First-principles data

Calculations on orthorhombic Zn5S2Se3 (Imm2, #44) (-2.4% uniaxial strain along [010]) with HSE06 hybrid DFT yield a calculated direct band gap of 2.694 eV. As measured, ZnS0.4Se0.6 (alloy, F-43m) has a band gap of 2.83 eV (film, optical transmittance). With HSE06 hybrid DFT, we obtain for HgCd2Sn2Te5 (Imm2) (on the lattice of HgPb2Sn2Te5) a calculated energy band gap of 0.0 eV. Calculations on tetragonal BeZnTe2 (I-42d, #122) with HSE06 hybrid DFT yield a calculated energy band gap of 2.8 eV. Calculations on cinnabar-type HgSe (P3221) with r2SCAN+D3(BJ) yield an average volume per atom of 26 Å3/atom. In the lab, HgSe (F-43m) shows a volume of 27.98 Å³/atom (diffraction). With DFT (PBEsol), we obtain for tetragonal BePbZn2S4 (I-42m, #121) an average volume per atom of 20 Å3/atom. Calculations on rhombohedral CdZr2N (R-3m, #166) (on the lattice of MgZr2N) with r2SCAN meta-GGA yield a ρ_ph(300 K) in the ab plane of 35.58 μΩ-cm, a c-axis electron-phonon resistivity at 300 K of 50.30 μΩ-cm, a λ_e-ph of 0.670 and an electronic MFP λ_e (T = 300 K) of 4.255 nm. With DFT (PBEsol), we obtain for orthorhombic Y2ScInN4 (Pmm2, #25) (-3.6% uniaxial strain along [001]) a calculated direct band gap of 0.580 eV. Calculations on monoclinic Y6Ge3Se2S (C2/m, #12) (+1.5% biaxial strain in the (001) plane, other dimensions held) with r2SCAN meta-GGA yield a near-Fermi-level density of states (DOS, window half-width ≈ 0.4 eV) of 0.198 states/eV per atom, a total energy per atom referenced to zero strain of 5.624 meV/atom and a ⟨σ_∥⟩ (tension positive) of 2.417 GPa. With DFT (PBEsol), we obtain for rhombohedral BaCa2SeO6 (R-3, #148) a Hill shear modulus of 44.88 GPa, a VRH Young's modulus of 117.4 GPa, a C11 of 189.0 GPa, a C12 of 79.80 GPa, a C13 of 52.39 GPa and a C33 of 173.5 GPa. With DFT (PBEsol), we obtain for trigonal ZrTa3Al2C2 (P3m1, #156) an E_f of -0.6 eV atom⁻¹. With r2SCAN meta-GGA, we obtain for tetragonal germania an average volume per atom of 9 Å3/atom. Experiment gives GeO2 (P42/mnm) a volume of 9.26 Å³/atom (diffraction). With LDA (VWN), we obtain for Pd2Ni (I4/mmm) (+3% uniaxial strain along [001]) a magnetization M of 0.4 μ_B/atom. Calculations on BeCu2GeTe2Se2 (C2) with PET-OMat-S (machine-learned potential) yield an average volume per atom of 23 Å3/atom. Calculations on orthorhombic Li4CuNBrCl (Imm2, #44) (-1% biaxial strain in the (010) plane) with PET-OMat-S+D3(BJ) (machine-learned potential) yield an average volume per atom of 15 Å3/atom. With MACE-MPA-0 (machine-learned potential), we obtain for orthorhombic Ta3Al5 (Pmmm, #47) an E_f of -0.2 eV atom⁻¹. Calculations on rhombohedral Al7P4As3 (R3m, #160) with DFT-LDA yield an average volume per atom of 21 Å3/atom. With DFT (PBEsol), we obtain for Sc2Se (I4/mmm) a near-Fermi-level density of states (DOS, window half-width ≈ 0.2 eV) of 0.808 states/eV per atom. With HSE06 hybrid DFT, we obtain for CsYSnCl6 (P312) (-2.25% biaxial strain in the (0001) plane, other dimensions held) a calculated direct band gap of 4.896 eV. Calculations on trigonal MgScTi (P3m1, #156) (on the lattice of MgScZr) with HSE06 hybrid DFT yield a calculated energy band gap of 0.0 eV. Calculations on trigonal TiPtS3Se (P3m1, #156) (+1.6% biaxial strain in the (0001) plane, other dimensions held) with SCAN (remark: doubtful: the gap is so narrow that the bands may be crossed or inverted) yield a calculated energy band gap of 0.1 eV. With mBEEF, we obtain for V2SiMoC4 (P3m1) an average volume per atom of 11 Å3/atom. Calculations on BeSnPAs (I212121) with DFT (PBEsol) yield an average volume per atom of 21 Å3/atom. With HSE06 hybrid DFT, we obtain for tetragonal Al2B3N5 (I-4m2, #119) an a-axis length of 2.733 Å, a unit cell dimension c of 20.05 Å, a density of 3.470 g/cm³, an average nearest-neighbor distance of 1.677 Å, a smallest first-neighbour distance of aluminum of 1.815 Å and a distance from aluminum to the furthest atom in its first coordination sphere of 1.825 Å. Calculations on Ga2TeS (P63mc) (at 4 GPa) with DD-r2SCANH yield a calculated energy band gap of 1.3 eV. Calculations on trigonal Mg3Pt2ZnSi2 (P3m1, #156) with DFT (PBEsol) yield an electron-phonon resistivity at 300 K of 21 μΩ-cm. Calculations on cubic CuInGa4O8 (F-43m, #216) with r2SCAN meta-GGA yield a magnetization M of 0.0 μ_B/atom. Calculations on hexagonal SrPdGa (P-6m2, #187) with r2SCAN+SOC yield an average volume per atom of 25 Å3/atom. Calculations on rhombohedral InAlN2 (R-3m, #166) (at 2.5 GPa) with r2SCAN meta-GGA yield an average volume per atom of 10 Å3/atom. With DFT-LDA, we obtain for In2Te5 (I4/m) (-4.5% biaxial strain in the (001) plane) a calculated direct band gap of 0.445 eV. Calculations on orthorhombic YMoN3 (Cmcm, #63) with DFT (PBEsol) yield a Debye temperature (elastic) of 501.0 K. With SOGGA, we obtain for tetragonal CaGeC (P4/nmm, #129) a near-Fermi-level density of states (DOS, window half-width ≈ 0.2 eV) of 0.262 states/eV per atom, an isotropically averaged Drude plasma energy of 2.568 eV, a basal-plane Drude plasma energy ħω_p of 2.505 eV, a Drude plasma energy ħω_p along the c axis of 2.690 eV, a (ρλ)_avg over directions of 33.82 10⁻¹⁶ Ω m² and a ρ_0λ within the basal plane of 34.30 10⁻¹⁶ Ω m². Calculations on orthorhombic Ir2GeSb (Pmc21, #26) with DFT (PBEsol) yield a Debye temperature (elastic) of 302.6 K.